Calculated properties

r2SCAN meta-GGA gives tetragonal Hf₈NiAu₃ in P4/mmm, no. 123 an average volume per atom of 19.5 Å³/atom.

rev-vdW-DF2 gives monoclinic VSnSe₃Te in Pm, no. 6 a D(E) averaged from about 0.2 eV below to about 0.2 eV above EF of 0.573 states/eV per atom, a spin polarization near the Fermi level of 12.62 % and a maximum site-projected spin moment of 0.505 μB.

DFT (PBEsol) predicts that tetragonal Ru₄PtGa₅ in P4/mmm, no. 123 (remark: without LO-TO splitting) has a highest-frequency Γ mode without LO–TO splitting of 230 cm^-1.

DFT (PBEsol) gives triclinic Mg₃Zn₃S₅Se in P1, no. 1 (+1.2% [100] uniaxial strain) a directional harmonic mean hole mass ⟨1/mh*⟩⁻¹ of 0.528 m_0, a strain energy of 0.567 meV per atom and a uniaxial stress (tension positive) of 0.767 GPa.

DFT-LDA predicts that HgCd4Te5 in R3m (remark: doubtful: it includes the strain energy of another functional's geometry) has a heat of formation of -0.29 eV atom⁻¹.

vdW-DF2 gives trigonal ZrSn₂S₆ in P-31m, no. 162 a softest optical mode frequency at q = 0 (negative if unstable) of -56.27 cm^-1.

CHGNet 0.3.0 (machine-learned potential) gives Pt2CoRu5Al8 in I4/mmm (+1% biaxial strain in the (100) plane) a strain energy of 1.742 meV per atom and a ⟨σ∥⟩ (tension positive) of 2.045 GPa.

SCAN predicts that trigonal Ge₃Sn₄ in P-3m1, no. 164 (remark: doubtful: the average over energy may be far from the value at the Fermi level itself, and can even change the other way) has a D(E) averaged from about 0.2 eV below to about 0.2 eV above EF of 0.488 states/eV per atom.

PET-MAD-S 1.6 (machine-learned potential) predicts that orthorhombic Cu₂ZnGeS₄ in Fmm2, no. 42 has an average volume per atom of 18.6 Å³/atom.

DFT (PBEsol) predicts that Ag3In2 in Fddd has an average volume per atom of 19.4 Å³/atom.

DFT (PBEsol) gives rhombohedral CoAgAl₅ in R3m, no. 160 (at the lattice parameters of CoCuAl₅) a D(E) averaged from about 0.2 eV below to about 0.2 eV above EF of 0.435 states/eV per atom, a spin polarization near the Fermi level of -12.76 % and a maximum site-projected spin moment of 0.474 μB.

r2SCAN meta-GGA predicts that tetragonal Pt₂Si in I4/mmm, no. 139 (under biaxial strain of +2.4% in the (100) plane) has an average volume per atom of 15.7 Å³/atom. As measured, unstrained Pt2Si (I4/mmm) has a volume of 15.49 Å³/atom (diffraction).

PET-OMat-S (machine-learned potential) gives tetragonal LiScPdGe in P4/nmm, no. 129 a total energy with respect to the F-43m-ordered phase of 214.7 meV per atom.

DFT (PBEsol) predicts that monoclinic AuSn₄InSb₄ in P2, no. 3 (at 1.5 GPa) has a D(E) averaged from about 0.2 eV below to about 0.2 eV above EF of 0.487 states/eV per atom.

MACE-MPA-0 (machine-learned potential) gives Co11Si5 in Pm-3m a heat of formation of -0.32 eV atom⁻¹.

DFT (PBEsol) gives rhombohedral V₃IrNi₃Si₅ in R3m, no. 160 a lattice constant a of 3.811 angstrom, a c lattice constant of 39.52 angstrom, a density ρ of 6.630 g/cm^3 and an average nearest-neighbor distance of 2.327 angstrom.

r²SCAN+rVV10 gives BaCoC2O6 in R-3m (spins ferromagnetic) a D(E) averaged from about 0.4 eV below to about 0.4 eV above EF of 0.268 states/eV per atom, a spin polarization near the Fermi level of -100 % and a maximum site-projected spin moment of 2.641 μB.

DFT (PBEsol) gives tetragonal Cu₃FeS₄ in I-42m, no. 121 an elastic stiffness coefficient c13 of 79.19 GPa, an elastic stiffness coefficient c33 of 102.2 GPa, an elastic stiffness coefficient c44 of 27.52 GPa, a maximum site-projected spin moment of 2.338 μB, a Poisson's ratio (Voigt–Reuss–Hill average) of 0.393 and an aggregate compressional wave velocity VP of 5.010 km s⁻¹.

DFT (PBEsol) gives tetragonal KGaPbS₄ in I-4, no. 82 (at the lattice parameters of KGaSnS₄) an elastic stiffness coefficient c33 of 21.71 GPa, an elastic stiffness coefficient c44 of 7.24 GPa, a Poisson's ratio (Voigt–Reuss–Hill average) of 0.305, an aggregate compressional wave velocity VP of 2.826 km s⁻¹, a speed of sound (shear waves, polycrystal) of 1.497 km s⁻¹ and a ΘD (elastic) of 164.4 K.

DFT-LDA predicts that orthorhombic ordered Sn₀.₅Si₀.₅C in Pmm2, no. 25 (remark: doubtful) has an average band velocity magnitude at EF of 6.095 10⁵ m/s.

MS1 predicts that trigonal VPbGe in P3₁12, no. 151 has a net spin moment of 0.33 Bohr magnetons per atom.

SevenNet-l3i5 (machine-learned potential) predicts that trigonal BeCd₅O₆ in P3m1, no. 156 has a heat of formation of -1.12 eV atom⁻¹.

DFT (PBEsol) predicts that tetragonal NaLaTi₂O₆ in P4/mmm, no. 123 (remark: doubtful) has a CBM effective mass of 0.60 m_0.

r2SCAN meta-GGA gives B20 RuGe in P213 an average volume per atom of 14.3 Å³/atom.